Within DFT (r2SCAN), V3TiO8 (P2/m) ((001)-plane biaxial strain: +0.5%) is found to have an atomic volume of 10.0 Å³ per atom.

Al5InN6 (Cm) was studied in revTPSS, where its atomic volume equals 11.3 Å³ per atom.

InGaSb2 (P3m1) was studied in PW91, where its atomic volume equals 32.9 Å³ per atom.

Within DFT-PBEsol, Zn2MgS2Se (P3m1) is found to have an atomic volume of 21.4 Å³ per atom.

ZrCuLi2NaSe4 (P-42m) was studied in DFT-PBE, where its atomic volume equals 26.9 Å³ per atom.

In experiments on HgTe (F-43m) at ambient pressure, the volume is 33.50 Å³/atom (diffraction). mercury(II) telluride (HgTe) (F-43m) (external pressure of 4 GPa) was studied in DFT (r2SCAN), where its atomic volume equals 32.8 Å³ per atom.

HfNbGe4 (F222) was studied in DFT-PBEsol, where its atomic volume equals 16.5 Å³ per atom.

TaAlPb2O6 (P4/mmm) ((001)-plane biaxial strain: +1%) was studied in DFT-PBE, where its atomic volume equals 12.7 Å³ per atom.

BaCaZr2O6 (P4/mmm) was studied in r2SCAN+D3(BJ), where its atomic volume equals 14.3 Å³ per atom.

Experimentally, SnO2 (P42/mnm) at ambient pressure has a volume of 11.91 Å³/atom (diffraction). tin(IV) oxide (SnO2) (P3221) (external pressure of 4 GPa) was studied in DFT-PBE, where its atomic volume equals 15.0 Å³ per atom.

Within DFT-PBEsol, Sn3ZrO8 (P2) is found to have an atomic volume of 12.1 Å³ per atom.

Zr3SiO8 (P-43m) (+3.6% uniaxial strain along [110]) was studied in DFT (r2SCAN), where its atomic volume equals 10.8 Å³ per atom.

Within PET-OMAD-S+D3(BJ) (machine-learned potential), ordered WSe1.5Te0.5 (P-3m1) (P-3m1 ordering, 24% unlike pairs) is found to have an atomic volume of 19.8 Å³ per atom.

bismuth nickel oxide (BiNiO3) (R3c) ((0001)-plane biaxial strain: -0.5%) was studied in PET-OMAD-S (machine-learned potential), where its atomic volume equals 11.1 Å³ per atom.

Experimentally, unstrained AgCuS (Pmc21) has a volume of 17.63 Å³/atom (120 K, diffraction). Within DFT-PBEsol, copper silver sulfide (AgCuS) (P4/nmm) ((100)-plane biaxial strain: +1.2%) is found to have an atomic volume of 15.4 Å³ per atom.

Mn2Mo2KO10 (C2/m) was studied in PBE+U, where its atomic volume equals 16.3 Å³ per atom.

HfZrO4 (P21/m) (-0.5% uniaxial strain along [100]) was studied in PET-OMat-S (machine-learned potential), where its atomic volume equals 11.4 Å³ per atom.

Within MACE-MPA-0 (machine-learned potential), PdNiAs (P-62m) is found to have an atomic volume of 14.3 Å³ per atom.

Measurements on Li8SnO6 (R-3) find a volume of 8.77 Å³/atom (diffraction). octalithium stannate (Li8SnO6) (P63cm) was studied in rigid-ion Morse (force field), where its atomic volume equals 10.1 Å³ per atom.

PdBe5 (F-43m) ((110)-plane biaxial strain: -0.5%) was studied in PET-OMat-S (machine-learned potential), where its atomic volume equals 8.9 Å³ per atom.

Within PET-OMat-S+D3(BJ) (machine-learned potential), ZrHf3S7Se (Cm) (under uniaxial strain of -2.4% in the [010] direction) is found to have an atomic volume of 21.6 Å³ per atom.

AsAl2BN4 (Pm) was studied in DFT-PBEsol, where its atomic volume equals 9.5 Å³ per atom.

Within r2SCAN+D3(BJ), ordered Ga0.875Al0.125P (P-4m2) ((001)-plane biaxial strain: -1.2%) is found to have an atomic volume of 19.8 Å³ per atom.

Within PET-OMat-S (machine-learned potential), sodium bismuth disulfide (NaBiS2) (R-3m) is found to have an atomic volume of 24.4 Å³ per atom.

TaSbS5 (I4mm) was studied in DFT-PBE, where its atomic volume equals 37.6 Å³ per atom.

ordered GaP0.5As0.5 (Pmn21) (under uniaxial strain of +0.8% in the [010] direction) was studied in PET-MAD-S 1.6 (machine-learned potential), where its atomic volume equals 21.6 Å³ per atom.

Within DFT-PBE, AlNi6Cu (P4/mmm) is found to have an atomic volume of 11.2 Å³ per atom.

Within DFT-PBEsol, SnHfO4 (Pmn21) (external pressure of 2 GPa) is found to have an atomic volume of 12.4 Å³ per atom.

Within DFT-PBEsol, Ga2SbP2As (Imm2) is found to have an atomic volume of 22.3 Å³ per atom.

Experiment gives YAlO3 (P63/mmc) a volume of 12.34 Å³/atom (diffraction). Within DFT-PBE, yttrium monoaluminate (YAlO3) (R3m) is found to have an atomic volume of 10.5 Å³ per atom.

Within Stillinger-Weber (force field), Zn3Cd5S7Se (P3m1) is found to have an atomic volume of 23.1 Å³ per atom.

ZnC2S4 (P21/c) (-1.5% uniaxial strain along [001]) was studied in rev-vdW-DF2, where its atomic volume equals 18.3 Å³ per atom.